Calculated properties

Within r2SCAN+U, Ca3Fe2Si3O12 (Ia-3d) is found to have a mean atomic volume of 11.0 Å³/atom. Measurements on it find a volume of 10.94 Å³/atom (100 K, diffraction).
Within r2SCAN + spin-orbit coupling, Cd4 O5 Zn1 (R3m, no. 160) (remark: The undoped crystal's own electrons and holes change the coefficient by 10 μV/K or more up to 10¹⁹ per cm³ at 300 K, up to 10²⁰ at 600 K and up to 10²⁰ at 900 K, and the second set's often at heavier doping and lower temperature too. Those values, of which some even have their sign reversed, hang on the gap, and on giving electrons and holes the same relaxation time. r2SCAN usually makes a gap too narrow. HSE06 gives these bands a gap of 1.08 eV) is found to have an intrinsic S$_{aa}$(300 K) of -163 μV/K, an intrinsic S$_{aa}$(600 K) of -110 μV/K, an intrinsic S$_{aa}$(900 K) of -95 μV/K, a thermoelectric power of the undoped crystal parallel to the c axis at 300 K of -198 μV/K, a thermoelectric power of the undoped crystal parallel to the c axis at 600 K of -145 μV/K and a thermoelectric power of the undoped crystal parallel to the c axis at 900 K of -131 μV/K.
Within r2SCAN+rVV10, Ge5Te6 (R-3m) is found to have a closest Ge–Te contact distance of 2.78 Å.
Electrons as charge carriers in Al1 Cu1 S4 Zr1 (Imma, no. 74) was studied in r2SCAN + spin-orbit coupling (remark: The undoped crystal's own electrons and holes change the coefficient by 10 μV/K or more up to 10¹⁸ per cm³ at 300 K, up to 10¹⁹ at 600 K and up to 10¹⁹ at 900 K, and the second set's often at heavier doping and lower temperature too. Those values hang on the gap, and on giving electrons and holes the same relaxation time. r2SCAN usually makes a gap too narrow. HSE06 gives these bands a gap of 0.86 eV), where its S (300 K, doping 1e+18 cm⁻³) equals -299 μV/K, its S (300 K, doping 1e+19 cm⁻³) equals -139 μV/K and its S (300 K, doping 1e+20 cm⁻³) equals -49 μV/K.
Within r²SCAN, C1 F1 Th1 (C2/m, no. 12) is found to have a theoretical E$_{gap}$ of 0.00 eV.
O9 P3 Y1 (Cc, no. 9) was studied in r²SCAN, where its highest longitudinal-optic (LO) polar mode frequency equals 1327 cm⁻¹.
Within r²SCAN, B1 Co1 (Pnma, no. 62) is found to have an average linear thermal expansion coefficient at 300 K of 7.5 ppm/K, a linear thermal expansivity α averaged over the range 300–1000 K of 9.4 ppm/K, a mean linear CTE at 300 K (full QHA) of 7.8 ppm/K, an electronic component α$_e$ of the coefficient of thermal expansion of 0.1 ppm/K, a Gruneisen constant at 300 K of 1.79 and a thermal pressure coefficient at 300 K of 7.0 MPa/K.
Within r2SCAN+U, B4 Bi1 Mn3 O12 (C2, no. 5) (temperature: 600 K) is found to have a median phonon group velocity (heat-carrying modes, minimum-κ direction) of 1.8 km s⁻¹ and a median lifetime of the phonons responsible for heat conduction along the hardest heat-flow direction of 4.3 ps.